tetragonal P2 S1 Se2 Y4 in P-42m, #111 by PET-MAD-S 1.6 (machine-learned potential) -> shear modulus (Hill average) 9.69 GPa, Young's modulus (Hill average) 27.31 GPa, highest zone-centre vibration of the computed cell 365.1 cm⁻¹, energy of mixing from Y4P2Se3 and Y4P2S3 in the P-43m structure -1.828 meV/atom, Poisson's ratio (Hill average) 0.409, longitudinal speed of sound in a polycrystal 4.184 km/s
monoclinic Ge3 Sn2 in Cm, #8 by GFN1-xTB (tight binding) -> shear modulus (Hill average) 22.91 GPa, Young's modulus (Hill average) 61.41 GPa, Poisson's ratio (Hill average) 0.340, Vickers hardness (empirical estimate) 3.459 GPa
trigonal Se8 Sn3 Zr1 in P-3m1, #164 by optB88-vdW (remark: doubtful) -> shear modulus (Hill average) 15.38 GPa, Young's modulus (Hill average) 39.85 GPa, elastic constant C11 86.29 GPa, elastic constant C12 29.50 GPa, elastic constant C13 18.11 GPa, elastic constant C33 30.84 GPa
monoclinic Co1 Cu2 Ni1 in Cm, #8 by PET-OMat-S (machine-learned potential) -> shear modulus (Hill average) 70.60 GPa, Young's modulus (Hill average) 186.1 GPa, Poisson's ratio (Hill average) 0.318
trigonal Mo1 P3 Ta1 W1 in P3m1, #156 by PET-OMat-S (machine-learned potential) -> shear modulus (Hill average) 136.9 GPa, Young's modulus (Hill average) 338.1 GPa, elastic constant C11 324.4 GPa, elastic constant C12 117.5 GPa, elastic constant C13 145.6 GPa, elastic constant C33 489.6 GPa
zinc-blende CdSe in F-43m by PBE+D3(BJ) -> shear modulus (Hill average) 13.99 GPa, Young's modulus (Hill average) 38.34 GPa, elastic constant C11 59.39 GPa, elastic constant C12 43.92 GPa, elastic constant C44 20.80 GPa, Poisson's ratio (Hill average) 0.370; vs experiment: CdSe (F-43m): Young's modulus = 53 GPa (film, on GaSb (211)B substrate, nanoindentation); CdSe (P63mc): shear modulus = 15 GPa (polycrystal, 298 K), Poisson's ratio = 0.37
zinc-blende gallium antimonide in F-43m, #216 by PET-OMAD-S (machine-learned potential) -> shear modulus (Hill average) 26.04 GPa, Young's modulus (Hill average) 66.15 GPa, elastic constant C11 70.71 GPa, elastic constant C12 36.60 GPa, elastic constant C44 34.59 GPa; vs experiment: shear modulus = 34.2 GPa (isotropic average of measured elastic constants), Young's modulus = 88 GPa (zincblende, isotropic polycrystal average), C11 = 88.34 GPa (single crystal, 300 K), C12 = 40.4 GPa (single crystal, 298 K, adiabatic), C44 = 42 GPa (single crystal)
Cd3ZnTe3Se in R3m by Stillinger-Weber (force field) -> shear modulus (Hill average) 22.14 GPa, Young's modulus (Hill average) 57.55 GPa, highest zone-centre vibration of the computed cell 278.6 cm⁻¹, energy of mixing from Cd3ZnSe4 and Cd3ZnTe4 in the P-43m structure 10.15 meV/atom, Poisson's ratio (Hill average) 0.299, longitudinal speed of sound in a polycrystal 3.649 km/s
Sn2Ge2Se2TeS in Pm by r²SCAN+rVV10 -> shear modulus (Hill average) 20.17 GPa, Young's modulus (Hill average) 49.16 GPa, highest zone-centre vibration of the computed cell 297.9 cm⁻¹, energy of mixing from SnGeSeTe and SnGeSeS in the Pm structure 25.06 meV/atom, Poisson's ratio (Hill average) 0.218
zinc-blende cadmium oxide by PBEsol (remark: doubtful) -> shear modulus (Hill average) 14.07 GPa, Young's modulus (Hill average) 40.41 GPa, elastic constant C11 111.4 GPa, elastic constant C12 101.9 GPa, elastic constant C44 27.86 GPa, Poisson's ratio (Hill average) 0.436
orthorhombic Li3 Nb1 S2 Te2 in Cmm2, #35 by PBE -> shear modulus (Hill average) 5.87 GPa, Young's modulus (Hill average) 14.75 GPa, highest zone-centre vibration of the computed cell 455.3 cm⁻¹, energy of mixing from Li3NbS4 and Li3NbTe4 in the P-43m structure -9.916 meV/atom, Poisson's ratio (Hill average) 0.257, longitudinal speed of sound in a polycrystal 2.527 km/s
Nb3CN2 in Immm by PET-OMat-S (machine-learned potential) -> shear modulus (Hill average) 144.0 GPa, Young's modulus (Hill average) 368.3 GPa